Computed values

Crystal & Space group & Case & Functional & Remark & Result & measured \\
\hline
CoNi₂Si₆ & Immm, no. 71 & - & DFT (PBEsol) & - & unit cell dimension a 3.782 angstrom; length of lattice vector b 5.333 angstrom; lattice parameter c 11.35 angstrom & - \\
WC-type NbN(11-20) slab & - & 8.9 Å thick & DFT (PBE) & - & vacuum work function 4.1 eV & NbN (phase not stated): work function = 3.92 eV \\
InGaS₃(10-10) slab & R32, no. 155 & 5.5 Å thick & vdW-DF-cx & - & theoretical min. direct gap 1.971 eV & bulk InGaS3 (P61): band gap = 2.73 eV (imaging spectroscopic ellipsometry) \\
ZnI₂ & P4₂/nmc, no. 137 & - & HSE06@PBE & - & theoretical band gap E_g 3.4 eV & ZnI2 (I41/acd): band gap = 4.75 eV \\
Cr₂I₅Br & - & 2D sheet & DFT (r2SCAN) & doubtful: it includes the strain energy of another functional's geometry & mixing enthalpy ΔH_mix with respect to CrI₃ and CrBr₃ in the same 2D structure 4.139 meV per atom & - \\
Ge₂SeTe(010) slab & Cm, no. 8 & 10.1 Å thick & DFT (PBEsol) & - & theoretical min. direct gap 0.640 eV & - \\
GaAlB₂N₄ & P3m1, no. 156 & - & AM05 & - & theoretical min. direct gap 3.956 eV & - \\
2H-PbI₂ & - & - & r2SCAN+rVV10 & - & mean atomic volume 42 Å3/atom & volume = 41.79 Å³/atom (diffraction) \\
wurtzite AlSb & P63mc & (11-20) surface, 6.5 Å film & PET-OMat-S (machine-learned potential) & - & specific surface energy 0.5 J m-2 & - \\
GeSi₉ & Cm, no. 8 & neutral silicon vacancy defect (Vac_Si) (site 7 of 9), 30 atoms/cell & DFT (PBE) & doubtful & net spin magnetization integrated over the cell 0.367 Bohr magnetons; maximum atom-resolved spin moment 0.035 Bohr magnetons & - \\
Ti₄Ge₂Ni₃Si₃ & C2, no. 5 & - & DFT (PBEsol) & - & crystallographic density D_x 6.010 g/cc; ⟨d_NN⟩ 2.433 angstrom; unit cell dimension a 8.856 angstrom; length of lattice vector b 7.689 angstrom; lattice parameter c 4.856 angstrom; interaxial angle β in the conventional cell 93.88 deg & - \\
ilmenite LiNbO₃(0001) slab & - & 4.7 Å thick & MACE-MPA-0+D3(BJ) (machine-learned potential) & - & specific surface energy 0.7 J m-2 & - \\